LaAuSb2 (P4/nmm): theory against experiment

Band gap
- expt.: 0 eV (a metal, no gap)
- calculated, r2SCAN: 0.00 eV
- calculated, BLYP: 0.00 eV
- calculated, PBEsol: 0.00 eV
- calculated, r2SCAN+SOC: 0.00 eV
- calculated, HSE06 with spin-orbit coupling: 0.00 eV
- calculated, rev-vdW-DF2: 0.00 eV
- calculated, HSE06: 0.00 eV
- calculated, AM05: 0.00 eV
- calculated, LDA: 0.00 eV
- calculated, PBE: 0.00 eV
- calculated, SCAN: 0.00 eV
- calculated, revTPSS: 0.00 eV
- calculated, r2SCAN+rVV10: 0.00 eV
- calculated, BEEF-vdW: 0.00 eV

Superconducting temperature
- expt.: 0.64 K (in the charge-density-wave state, by resistivity, specific heat and susceptibility)
- calculated, PBEsol + spin-orbit coupling, by McMillan's formula: 0.66 K
- calculated, r2SCAN: 0.21 K
- calculated, r2SCAN, by Allen and Dynes formula: 0.25 K
- calculated, PBEsol + spin-orbit coupling: 0.55 K
- calculated, PBEsol + spin-orbit coupling, by Allen and Dynes formula: 0.67 K
- calculated, anisotropic Eliashberg theory in PBEsol: 1.3 K
- calculated, r2SCAN, by McMillan's formula: 0.24 K
- calculated, isotropic Eliashberg theory in PBEsol: 0.8 K

Lattice constant c
- expt.: 10.472 Å (tetragonal ZrCuSi2 type, powder XRD)
- expt.: 10.432 Å (diffraction)
- calculated, LDA: 10.28 Å
- calculated, HSE06: 10.7 Å
- calculated, optB88-vdW: 10.52 Å
- calculated, r2SCANh: 10.75 Å
- calculated, BEEF-vdW: 10.61 Å
- calculated, PBE+D3: 10.31 Å
- calculated, revPBE+D3: 10.21 Å
- calculated, r2SCAN+D3: 10.59 Å
- calculated, PBE: 10.53 Å
- calculated, LAK: 10.9 Å
- calculated, HSEsol: 10.55 Å
- calculated, optB86b-vdW: 10.41 Å
- calculated, PBE0: 10.71 Å
- calculated, r2SCAN: 10.7 Å